[r²SCAN+rVV10] calcium indium sulfide (Pnma): volume per atom = 21.4 Å^3/atom; vs measured: CaIn2S4 (Fd-3m): volume 22.33 Å³/atom (diffraction)
[r²SCAN] MgCdGe (P6̄2m): volume per atom = 20.6 Å^3/atom
[r²SCAN+rVV10] Cu2GeTeS2 (Imm2): volume per atom = 20.6 Å^3/atom
[r²SCAN] V₂Os₃Al (P3̄m1): volume per atom = 13.5 Å^3/atom
[r²SCAN] WNiP₂ (P6₃/mmc): volume per atom = 13.4 Å^3/atom
[r²SCAN] Na₅AgGe₂S₇ (C2/c): volume per atom = 22.4 Å^3/atom; vs measured: volume 22.52 Å³/atom (296 K, diffraction)
[r²SCAN0] Ca₁₆HfZr₁₅O₄₈ (P1̄): volume per atom = 12.7 Å^3/atom
[r²SCAN] HfZn₃ (Pm3̄m): volume per atom = 16.0 Å^3/atom